Computed values

- monoclinic In6P4SbAs in C2: HSE06+D3(BJ) computed band gap E_g 0.71 eV
- Mn2IrAu in P4/mmm, (110) surface, 5.9 Å film: DFT-PBE (remark: not the ground state) computed band gap E_g 0.00 eV
- ZrSSe in P63mc, sheet, 2 layers: DFT-PBE computed band gap E_g 0.48 eV [experiment: ZrSSe (P-3m1): band gap 1.46 eV (single crystal, n-type, approximate)]
- (010)-oriented monoclinic AlB3N3P surface in Cm, t_film = 5.6 Å: HSE06@PBE computed band gap E_g 2.94 eV
- (0001)-oriented 4H-Ag surface, t_film = 7.0 Å: SCC-DFTB (tight binding) computed band gap E_g 0.00 eV [experiment: bulk Ag (Fm-3m): band gap 0 eV (a metal, no gap)]
- orthorhombic BAl3Sb2As2 in Amm2: B3PW91 computed band gap E_g 0.99 eV
- Ga2BP3 in Cc: HSEsol computed band gap E_g 1.68 eV
- (11-20)-oriented trigonal cadmium mercury sulfide CdHg2S3 surface in P3m1, t_film = 4.2 Å: DFT (LDA) computed band gap E_g 1.47 eV
- (110)-oriented orthorhombic intermetallic MnCoPd2 surface in Pmmm, t_film = 8.9 Å: DFT-PBE computed band gap E_g 0.00 eV
- monoclinic SnGeSb4Te8 in P2/m: DFT-PBE computed band gap E_g 0.00 eV
- monoclinic hafnium selenide HfSe2 in P2_1/c: HSE06@PBE computed band gap E_g 1.39 eV [experiment: HfSe2 (phase not stated): band gap 1.13 eV (indirect, bulk)]
- Al2FeCo3 in P-3m1: DFT-PBE computed band gap E_g 0.00 eV
- CoNiCdGe in P4mm, (110) surface, 4.0 Å film: DFT (LDA) computed band gap E_g 0.00 eV
- (001)-oriented cubic lithium iodide LiI surface in Fm-3m, t_film = 14.8 Å: HSE06@PBE computed band gap E_g 5.20 eV [experiment: bulk LiI (Fm-3m): band gap 5.9 eV]
- tetragonal scandium aluminum nitride Sc2AlN3 in I4/mmm: DFT (r2SCAN) computed band gap E_g 0.67 eV
- (010)-oriented orthorhombic Ge2N2O surface in Cmc2_1, t_film = 8.8 Å: PBE+D3(BJ) computed band gap E_g 1.72 eV
- ordered PtGe0.5Si0.5, slab cut parallel to the (001) plane, approximately 11 Å thick, indexed in the ordered unit cell, with C on the outermost Si sites: HSEsol computed band gap E_g 0.00 eV
- (001)-oriented monoclinic zinc tin oxide ZnSnO3 surface in C2/m, t_film = 15.3 Å: DFT (r2SCAN) computed band gap E_g 2.06 eV [experiment: ZnSnO3 (phase not stated): band gap 3.5 eV (1e+20 carriers per cm³)]
- ordered In0.5Ga0.5Se, two-dimensional crystal: HSE06@PBE computed band gap E_g 2.51 eV
- monoclinic AsPTe3 in C2/m, two-dimensional crystal, 1 ML: HSE06@PBE computed band gap E_g 0.75 eV
- In4TeSe2S in Pm, sheet, 1 layer: PBE+D3(BJ) computed band gap E_g 1.45 eV
- vacancy-ordered double perovskite Rb2TeBr6 in Fm-3m: HSE06@PBE computed band gap E_g 2.69 eV [experiment: optical gap 2.07 eV (powder, UV-visible absorption edge)]
- InTaS2Se2 in Pm: hybrid DFT (HSE06) computed band gap E_g 0.59 eV
- monoclinic Bi3SbTe6 in Pm, two-dimensional crystal, 2-layer: HSE06@PBE computed band gap E_g 0.93 eV
- β-GaSe in P6_3/mmc: HSE06+D3(BJ) computed band gap E_g 1.72 eV [experiment: band gap 2.09 eV (hexagonal)]
- Al2PSb in R3m: hybrid DFT (HSE06) computed band gap E_g 1.13 eV
- sulvanite-type Cu3TaS4 in P-43m: GW (G0W0 from PBE) computed band gap E_g 2.74 eV [experiment: band gap 2.75 eV (sulvanite)]
- (010)-oriented orthorhombic Ga3AsN2 surface in Cmc2_1, t_film = 8.9 Å: WC computed band gap E_g 1.22 eV
- CsScF4 in I-4m2, (100) surface, 16.2 Å film: DFT-PBEsol computed band gap E_g 5.54 eV
- SnGeO4 in P-421m: DFT (r2SCAN) computed band gap E_g 1.78 eV
- MnFe6 in C2/m, (100) surface, 10.1 Å film: DFT-PBE (remark: doubtful) computed band gap E_g 0.00 eV
- rhombohedral titanium bromide TiBr3 in R-3: PBE+D3(BJ) computed band gap E_g 0.00 eV